Calculated properties

We ran HISS on Co$_{5}$Ge (Amm2) (remark: doubtful: the cell isn't fully relaxed) and found that its average volume per atom is 12.9 Å3/atom. We ran DFT-PBEsol on TeO$_{2}$ (Fdd2) (+1% (001) biaxial strain) and found that its average volume per atom is 15.7 Å3/atom. Experimentally, unstrained TeO2 (P41212) has a volume of 14.66 Å³/atom (diffraction). We ran r2SCAN+D4 on Rb$_{2}$Na$_{2}$MgZn$_{3}$P$_{4}$ (Fmm2) and found that its average volume per atom is 23.1 Å3/atom. When Zr$_{5}$Ni$_{3}$ (P4/mmm) is calculated with DFT-r2SCAN, the average volume per atom is 18.0 Å3/atom. When KLaTl2I6 (R3) is calculated with WC, the average volume per atom is 46.2 Å3/atom. We ran DFT-HSE06 on Cu4Zn2Si2Se5S3 (P1) and found that its average volume per atom is 20.3 Å3/atom. When Cu$_{2}$SiS$_{3}$ (Cmc2$_{1}$) is calculated with MACE-MPA-0 (machine-learned potential), the average volume per atom is 17.8 Å3/atom. We ran PET-OMat-S (machine-learned potential) on MoCo$_{3}$Si$_{4}$ (R3) and found that its average volume per atom is 12.1 Å3/atom. When LiAgPb$_{2}$I$_{6}$ (R3) (under an applied pressure of 8 GPa) is calculated with PET-OMat-S (machine-learned potential), the average volume per atom is 30.3 Å3/atom. When CaF2-type PtAl$_{2}$ (-3.6% uniaxial deformation along [001]) is calculated with OFR2, the average volume per atom is 16.9 Å3/atom. In the lab, unstrained PtAl2 (Fm-3m) shows a volume of 17.20 Å³/atom (diffraction). When ilmenite-type MgGeO$_{3}$ (R$\bar{3}$) (+1.5% (10$\bar{1}$0) biaxial strain) is calculated with DFT-PBEsol, the average volume per atom is 10.0 Å3/atom. Experiment gives unstrained MgGeO3 (R-3) a volume of 9.67 Å³/atom (diffraction). When Fe2P-type Pd$_{2}$Ge (-1% (0001) biaxial strain) is calculated with LAK, the average volume per atom is 16.0 Å3/atom. When TiWN2 (P-6m2) is calculated with PET-OMAD-S (machine-learned potential), the average volume per atom is 11.2 Å3/atom. We ran r2SCAN+rVV10 on Mg$_{5}$STe$_{4}$ (R3m) and found that its average volume per atom is 31.0 Å3/atom. When ScTi$_{2}$Si$_{2}$ (P4/mbm) is calculated with DFT-r2SCAN, the average volume per atom is 16.2 Å3/atom. We ran PET-MAD-S 1.6+D3(BJ) (machine-learned potential) on Ba$_{2}$V$_{2}$O$_{7}$ (C2/m) and found that its average volume per atom is 18.0 Å3/atom.